At the rSCAN level, AlBNP (P3m1) (+1% [11-20] uniaxial strain) shows a theoretical smallest direct gap of 1.624 eV.
According to r2SCAN, Al3PAs2 (P3m1) (-1% biaxial strain parallel to (10-10)) has a theoretical smallest direct gap of 2.660 eV.
When unstrained Si (Fd-3m) is measured, the smallest direct gap is 3.37 eV (0 K, at Gamma point). According to RPBE, hexagonal diamond Si (+0.75% shear, axes [1-100] and [11-20]) has a theoretical smallest direct gap of 0.983 eV.
According to PBE0@PBE, Zn2SSe (P-4m2) has a theoretical smallest direct gap of 3.511 eV.
Measurements on unstrained C (diamond, Fd-3m) find a smallest direct gap of 7.4 eV (298 K). According to PBEsol, diamond (C) (-1.6% biaxial strain parallel to (001)) has a theoretical smallest direct gap of 5.469 eV.
According to GW (G0W0@PBEsol), ScInAlN3 (P3m1) has a theoretical smallest direct gap of 3.536 eV.
At the PBE level, GeSi3 (P3m1) shows a theoretical smallest direct gap of 0.611 eV.
In experiments on unstrained NaF (Fm-3m), the band gap is 11.5 eV. At the PBE0@PBE level, rock salt NaF (Fm-3m) (-2% [110] uniaxial strain) shows a theoretical smallest direct gap of 9.292 eV.
According to PBE0@PBE, GaBAs2 (R3m) (+0.8% biaxial strain parallel to (0001)) has a theoretical smallest direct gap of 1.656 eV.
Measurements on AlH3 (R-3c) at ambient pressure find an optical gap of 3.72 eV (powder, UV-vis diffuse reflectance absorption edge). At the PBE0 level, AlH3 (R-3c) (at 15 GPa) shows a theoretical smallest direct gap of 5.752 eV.
According to LDA (VWN), antifluorite Rb2O (Fm-3m) has a theoretical smallest direct gap of 2.091 eV.
When Li3Sb (Fm-3m) is measured, the smallest direct gap is 3.1 eV (film, optical). At the GW (G0W0@LDA) level, Li3Sb (Fm-3m) (+5.4% shear, axes [001] and [110]) shows a theoretical smallest direct gap of 2.769 eV.